Formula	Symmetry	Theory	Volume per atom [A^3/atom]	observed
strontium stannate	Imma, No. 74	DFT-r2SCAN	13.3	SrSnO3 (Pnma): volume 13.13 Å³/atom (diffraction)
Au-Sn compound Au3Sn	Pmmn, No. 59	DFT-PBEsol	18.5	-